Calculated properties

rhombohedral Ni₅Sb (R32, no. 155)
functional: r²SCAN
theoretical band gap: 0.00 eV

orthorhombic Tl₃CoCl₅ (P222₁, no. 17)
functional: r2SCAN+U+rVV10
largest atomic moment: 2.57 μB
magnetisation: 0.00 T
lead of parallel spins over the best other order: -13 meV per magnetic atom

P2Br7Cl11 (P1)
functional: r2SCAN+D4
density: 2.60 g/cm³

tetragonal Fe₂RhP (I4̄, no. 82)
functional: r²SCAN
density: 8.39 g/cm³
cohesive energy: 4.88 eV/atom
states at Fermi level: 0.621 per eV per atom

fergusonite yttrium orthoniobate
functional: r2SCAN+rVV10
volume: 12.2 Å³/atom
experimental value: volume = 12.36 Å³/atom (diffraction)

Tm2O3 (P-3m1)
functional: r²SCAN
volume: 12.8 Å³/atom
experimental value: Tm2O3 (Ia-3): volume = 14.43 Å³/atom (diffraction)

tetragonal Ba₃La₂Al₂O₇(O₂)₂ (I4mm, no. 107)
functional: r²SCAN
density: 6.06 g/cm³
energy above competing phases: 44 meV/atom
cohesive energy: 5.89 eV/atom

cubic Ni₇O₈ (Fm3̄m, no. 225)
functional: HSE
band gap by HSE06: 2.45 eV

cubic Fe₃Pt (Fm3̄m, no. 225)
functional: GGA-PBE
formation energy: -0.07 eV/atom

Hf4C3Br2 (P-3m1)
functional: r2SCAN+rVV10
formation energy: -1.22 eV/atom

KCuFe2S4 (P2)
functional: r²SCAN
formation energy: -0.78 eV/atom

triclinic K₅Cu₄O₇(O₂) (P1, no. 1)
functional: r²SCAN
volume: 17.4 Å³/atom